BaMoO4 (Cmcm)
functional: LDA
elastic-constant Debye temperature TD: 227.7 K
experiment: BaMoO4 (I41/a): Debye temperature 295 K (calorimetric, relaxation calorimetry at very low temperatures)

BaPtO3 (Cmcm)
functional: r²SCAN
elastic-constant Debye temperature TD: 370.7 K

orthorhombic LaRh₂ZnIn₂ (#66)
functional: PBEsol
elastic-constant Debye temperature TD: 241.8 K

tetragonal Mg₂CdZnS₄ (#121)
functional: PBEsol
elastic-constant Debye temperature TD: 299.0 K